Simulation summary

| compound | symmetry | system | experiment | method | atomic volume [Å³/atom] |
|---|---|---|---|---|---|
| LiNbO2 (lithium niobite) | P63/mmc | (11-20) in-plane biaxial strain of +0.5% | unstrained LiNbO2 (P63/mmc): volume = 9.66 Å³/atom (diffraction) | PET-OMat-S (machine-learned potential) | 9.9 |